Calculated properties

Compound  Symmetry  Theory  Average volume per atom [Å^3/atom]  measured
Pd3Cu4Au2  C2/m  DFT (r2SCAN)  14.0  -
MgVF<sub>5</sub>  #15  r2SCAN+U  12.3  -
PdPtZnIn  F-43m  DFT (r2SCAN)  15.9  -
Sr<sub>3</sub>Ga<sub>4</sub>Al<sub>7</sub>  #12  DFT (r2SCAN)  21.1  -
Ta<sub>3</sub>Ga<sub>2</sub>N  #213  DFT (r2SCAN)  14.2  -
Th<sub>4</sub>GeAsSe<sub>2</sub>  #10  r2SCAN+rVV10  26.8  -
CaBiFe<sub>2</sub>O<sub>6</sub>  #146  r2SCAN+U  12.0  -
Hf<sub>6</sub>GeAs<sub>3</sub>P<sub>2</sub>  #12  DFT (r2SCAN)  19.1  -
ZrSe<sub>2</sub>S  #11  r2SCAN+rVV10  23.0  -
Bi5O7F  C2/m  r2SCAN+rVV10  17.1  -
TlAg<sub>2</sub>AuBr<sub>8</sub>  #2  r2SCAN+rVV10  29.5  -
C<sub>13</sub>H<sub>6</sub>HgN<sub>4</sub>OS<sub>2</sub>  #15  r2SCAN+rVV10  12.4  -
NaPuF4  P4/mmm  r2SCAN+U  14.4  -
Tl<sub>4</sub>UPu<sub>3</sub>S<sub>8</sub>  #166  r2SCAN+rVV10  26.9  -
Ni<sub>7</sub>AlSi<sub>2</sub>  #139  DFT (r2SCAN)  11.7  -
Rh<sub>4</sub>AgIn<sub>5</sub>  #123  DFT (r2SCAN)  17.1  -
Sr<sub>2</sub>Au<sub>7</sub>Ge  #115  DFT (r2SCAN)  22.4  -
La<sub>3</sub>ZrP<sub>5</sub>  #193  DFT (r2SCAN)  22.5  -
CaCo<sub>2</sub>ZnGe<sub>2</sub>  #164  DFT (r2SCAN)  16.1  -
MgIn2Ga9  P4/mmm  DFT (r2SCAN)  19.8  -
HfFe<sub>5</sub>P<sub>3</sub>  #11  DFT (r2SCAN)  11.9  -
W<sub>5</sub>RuPt<sub>4</sub>  #123  DFT (r2SCAN)  15.2  -
Yb2Os2O7  Imma  DFT (r2SCAN)  11.9  -
Ti2Sb  I4/mmm  DFT (r2SCAN)  18.2  -
Ca2MgCu4Ga3  P-4m2  DFT (r2SCAN)  18.1  -
K2ZrF6  Cmcm  DFT (r2SCAN)  14.4  volume 14.46 Å³/atom (diffraction)
RbSb<sub>3</sub>Se<sub>5</sub>  #62  r2SCAN+rVV10  30.7  RbSb3Se5 (P21/c): volume 29.61 Å³/atom (diffraction)
Hf3Zr  Pmm2  DFT (r2SCAN)  22.6  -
Ba<sub>3</sub>RhSn<sub>3</sub>  #12  DFT (r2SCAN)  34.2  -
MoGaAl<sub>4</sub>  #36  DFT (r2SCAN)  15.3  -
Er<sub>4</sub>Co<sub>3</sub>Ga<sub>16</sub>  #123  DFT (r2SCAN)  16.8  -
PbCuNiF<sub>6</sub>  #163  r2SCAN+U  14.2  -